crystal & symmetry & system & theory & remark & result & experiment \\
\hline
TiNbCN & P3m1 & - & PET-OMat-S (machine-learned potential) & - & ΔH_f -0.75 eV/atom & - \\
Pt3Ag2 & C2/m & - & EAM (force field) & - & isotropic shear modulus μ (Hill approximation) 60.80 GPa; VRH Young's modulus 167.7 GPa; Poisson's ratio ν_H in the Hill approximation 0.379; polycrystalline longitudinal sound velocity 4.208 km/s; transverse wave speed c_T in a polycrystalline solid 1.860 km/s; θ_D^el 252.7 K & - \\
TiV₇Al₄C₄ & Pm, #6 & Nb-for-vanadium substitution (Nb_V) (site 7 of 7), 7.14% Nb-doped & DFT (r2SCAN) & - & lattice constant a 5.048 Å; b lattice parameter 2.916 Å; unit-cell parameter c 13.28 Å; ⟨d⟩ from the doped site to its 3 NNs 2.128 Å; change in average atomic volume 1.528 % & - \\
NiZnInSb & P3m1 & (11-20) surface, 4.2 Å film & DFT (PBE) & - & electronic density of states near the Fermi level (within about 0.2 eV) 0.871 states/eV per atom & - \\
Bi2Sb2SeTe5 & C2/m & sheet, 2 layers & PET-MAD-S 1.6+D3(BJ) (machine-learned potential) & - & cleavage energy 0.35 J/m2 & - \\
IrSn₂(111) surface & Fm3̄m, #225 & 14.7 Å slab & PBE+rVV10L & - & calculated VBM–CBM gap 0.00 eV & bulk IrSn2 (Fm-3m): band gap = 0 eV (a metal, no gap) \\
GeBiSbTe4 & - & Hf substituting for Sb in a sheet, 1 in 4 & DFT (PBEsol) & - & ΔE_sub -0.94 eV & - \\
ZnSnO₃ & C2/m, #12 & - & rigid-ion Morse (force field) & - & mean atomic volume 12.7 Å³/atom & - \\
CrBr2 & C2/m & sheet, 1 layer & PBE+D3(BJ) & not the ground state & IP 4.75 eV & - \\
RbNaHI & P4mm & (110) surface, 9.2 Å film & DFT (PBE) & - & IP 4.57 eV & - \\
Zr2CS MAX phase & P63/mmc & neutral S vacancy, 32-atom cell & DFT (r2SCAN) & - & electronic density of states near the Fermi level (within about 0.4 eV) 0.237 states/eV per atom & - \\
Hf₄ZrN₅ & R3̄m, #166 & - & DFT (PBEsol) & - & electronic density of states near the Fermi level (within about 0.4 eV) 0.302 states/eV per atom & - \\
ScZnAlO₄ & Imma, #74 & - & DFT (LDA) & - & lattice constant a 5.789 Å; b lattice parameter 5.993 Å; unit-cell parameter c 8.339 Å; mass per unit volume 4.622 g/cc; mean NN distance 1.941 Å; mean separation ⟨d⟩ between zinc and its 4 closest neighbors 1.972 Å & - \\
Cs₂ZrF₆(101̄0) surface & P3̄m1, #164 & 21.4 Å slab & DFT (PBE) & - & calculated minimum direct energy gap 6.715 eV & - \\
Ni₃Cl₅Br & Cm, #8 & - & r²SCAN0 & - & calculated VBM–CBM gap 5.04 eV & - \\
MoGaSi & P3212 & (0001) surface, 8.8 Å film & DFT (PBE) & - & surface formation energy 1.94 J/m2 & - \\
Ag₃As(0001) surface & P6₃/mmc, #194 & 4.8 Å slab & DFT (PBE) & - & surface formation energy 0.57 J/m2 & - \\
Al₂NP & P3m1, #156 & neutral O at an interstitial site (Oᵢ), -2% biaxial epitaxial strain on (0001) (ordered-phase indexing), 36-atom simulation cell, elemental phases as reference & DFT (PBE) & doubtful: it includes the strain energy of another functional's geometry & defect formation enthalpy ΔH_f -1.50 eV & - \\
FeNiAs₄ & R3̄m, #166 & Ru-for-Fe substitution (Ru_Fe), site fraction 1/4 & DFT (PBEsol) & - & lattice constant a 4.118 Å; unit-cell parameter c 19.43 Å; ⟨d⟩ from the doped site to its 8 NNs 2.536 Å; change in average atomic volume 1.566 % & - \\
Ga₂SiTe(112̄0) surface & P3m1, #156 & 8.3 Å slab & DFT (PBEsol) & doubtful: it includes the strain energy of another functional's geometry & surface formation energy 0.53 J/m2 & - \\
FeCo(010) surface & Cmmm, #65 & 4.0 Å slab & DFT (PBE) & doubtful & electronic density of states near the Fermi level (within about 0.2 eV) 0.843 states/eV per atom & - \\
TiMoN2 & P-6m2 & - & DFT (PBEsol) & - & lowest Γ-point phonon frequency excluding acoustic modes (imaginary reported as negative) 183.2 cm^-1 & - \\
In₄As₃P & P4̄3m, #215 & - & MACE-MPA-0 (machine-learned potential) & - & transverse wave speed c_T in a polycrystalline solid 2.093 km/s; θ_D^el 227.6 K & - \\
TiO₂(B) & C2/m, #12 & (001) slab, 6.3 Å slab & DFT (PBEsol) & - & IP 6.93 eV & TiO2 (P42/mnm): ionisation energy = 7.36 eV (single crystal, (001) face, photoelectron spectroscopy) \\